{"compound": "YAuZn", "space_group": "P-62m", "method": "r2SCAN", "formation energy [eV per atom]": -0.7}
{"compound": "CsGaSn2F8", "space_group": "P-1", "method": "r2SCAN", "mean Bader atomic volume of cesium [Å3]": 35.9, "mean Bader atomic volume of gallium [Å3]": 6.5, "mean Bader atomic volume of tin [Å3]": 24.2, "mean Bader atomic volume of fluorine [Å3]": 15.6}
{"compound": "orthorhombic CoIrZn6", "space_group": "Pmm2", "method": "r2SCAN", "minimum Zn–Zn interatomic distance [Å]": 2.53, "shortest Co–Zn distance [Å]": 2.54, "shortest Ir–Zn distance [Å]": 2.61}
{"compound": "Fe13O15", "space_group": "P-1", "method": "r²SCAN+U", "Bader partial charge averaged over Fe sites [e]": 1.57, "Bader partial charge averaged over O sites [e]": -1.36}
{"compound": "tetragonal MnNi12Ga3", "space_group": "P4/mmm", "method": "r2SCAN", "3d orbital population per Mn atom (occupied states)": 5.7, "Mn 3d-band center vs. E_F (occupied states) [eV]": -2.59, "3d orbital population per Ni atom (occupied states)": 8.8, "Ni 3d-band center vs. E_F (occupied states) [eV]": -2.02, "4s orbital population per Ga atom (occupied states)": 1.3, "Ga 4s-band center vs. E_F (occupied states) [eV]": -7.49}
{"compound": "orthorhombic La4As3Te", "space_group": "Pmmm", "method": "r²SCAN+rVV10", "5d orbital population per La atom (occupied states)": 2.0, "4f orbital population per La atom (occupied states)": 0.2, "La 4f-band center vs. E_F (occupied states) [eV]": -2.10, "4s orbital population per As atom (occupied states)": 1.5, "As 4s-band center vs. E_F (occupied states) [eV]": -10.32, "4p orbital population per As atom (occupied states)": 3.8}
{"compound": "anticotunnite magnesium silicide", "method": "r2SCAN", "modulus of elasticity in shear [GPa]": 31.6, "Young's modulus [GPa]": 80.7, "Poisson ratio (ν)": 0.28, "volumetric mass density [g/cc]": 2.17, "modulus of hydrostatic compression [GPa]": 59.6, "universal anisotropy": 1.1, "observed": "Mg2Si (Fm-3m): shear modulus 47.6 GPa (single crystal, isotropic average of measured single-crystal elastic constants), Poisson's ratio 0.18, density 1.94 g/cm³ (300 K), bulk modulus 57 GPa; Mg2Si (antifluorite, Fm-3m): Young's modulus 120 GPa"}
{"compound": "monoclinic Mg(O2)F2", "space_group": "C2/m", "method": "r²SCAN+rVV10", "Bader partial charge averaged over Mg sites [e]": 1.79, "Bader partial charge averaged over O sites [e]": 0.00, "Bader partial charge averaged over F sites [e]": -0.89}
{"compound": "cubic ScMgAg2", "space_group": "Fm-3m", "method": "r2SCAN", "spectral reflectance R(λ) at 450 nm [%]": 49, "spectral reflectance R(λ) at 550 nm [%]": 51, "spectral reflectance R(λ) at 633 nm [%]": 52, "spectral reflectance R(λ) at 650 nm [%]": 53}
{"compound": "triclinic C13H11N3O", "space_group": "P-1", "method": "r²SCAN+rVV10", "volume per atom [Å3/atom]": 9}
{"compound": "MnCuAuGa", "space_group": "F-43m", "method": "r2SCAN", "mean Bader atomic volume of manganese [Å3]": 11.2, "mean Bader atomic volume of copper [Å3]": 13.4, "mean Bader atomic volume of gold [Å3]": 21.0, "mean Bader atomic volume of gallium [Å3]": 13.5}
{"compound": "ScMgAg4", "space_group": "Cmmm", "method": "r2SCAN", "absorption cross section per unit volume of a small sphere in water from 400 to 700 nm [μm²/μm³]": 20, "absorption cross section per unit volume of a small sphere in water from 700 to 1350 nm [μm²/μm³]": 7.9}